rhombohedral aluminum zirconium carbide (Al<sub>4</sub>Zr<sub>2</sub>C<sub>5</sub>) (R-3m), v<sub>C</sub><sup>0</sup> center (next to 3 Al and 3 Zr), 44 atoms per supercell, pure elements as reference / PBEsol / E<sub>form</sub>: 0.83 eV
monoclinic tantalum palladium sulfide (Ta<sub>2</sub>PdS<sub>6</sub>) (C2/m) / PBE+D3(BJ) / atomic volume: 18.7 Å^3/atom; vs experiment: volume = 19.25 Å³/atom (diffraction)
HfTa2NbC4 (P2/m), neutral Hf-on-Ta antisite (site 2 of 2), 32-atom cell / PBEsol / density of states within about 0.4 eV of the Fermi energy: 0.296 states/eV per atom
rhombohedral Pb1 S1 Sn1 Te1 (R3m), (11-20) surface, 6.6 Å slab / HSE06@PBE / calculated minimum direct band gap: 1.073 eV
orthorhombic barium titanium tin oxide (Ba<sub>2</sub>TiSnO<sub>6</sub>) (Pmm2), F<sub>O</sub> center (site 5 of 5), site fraction 1/24 / r2SCAN+D3(BJ) (remark: doubtful: it includes the strain energy of another functional's geometry) / substitution energy E<sub>sub</sub>: -0.30 eV
S1 Sb2 Se2, 2D sheet / HSE03 (remark: doubtful) / conduction band minimum below the vacuum level: 4.38 eV
monoclinic titanium tin sulfide (TiSn<sub>2</sub>S<sub>6</sub>) (C2/m) / PET-OMat-S+D3(BJ) (machine-learned potential) (remark: without LO-TO splitting) / maximum zone-center phonon frequency (no LO-TO splitting): 348 1/cm
trigonal hafnium niobium aluminum carbide (HfNbAlC) (P-3m1), P<sub>C</sub> center (next to 6 Nb), site fraction 1/8 / PBE / density of states within about 0.4 eV of the Fermi energy: 0.383 states/eV per atom
FeNiHf2O6 (R3) / CHGNet 0.3.0 (machine-learned potential) / bulk modulus K: 128 GPa
magnesite (magnesium carbonate) (R-3c), B<sub>C</sub> center, 25% B substitution / MS2 / net spin magnetisation per cell: 1 μ_B / maximum local spin moment: 0.285 μ_B
hexagonal yttrium oxysulfide, (11-20) surface, 3.8 Å slab / PBEsol / calculated band-gap energy: 2.68 eV; vs experiment: bulk Y2O2S (P-3m1): band gap = 4.6 eV
MnFePtNi9 (Amm2) / SevenNet-0 (machine-learned potential) / bulk modulus K: 195 GPa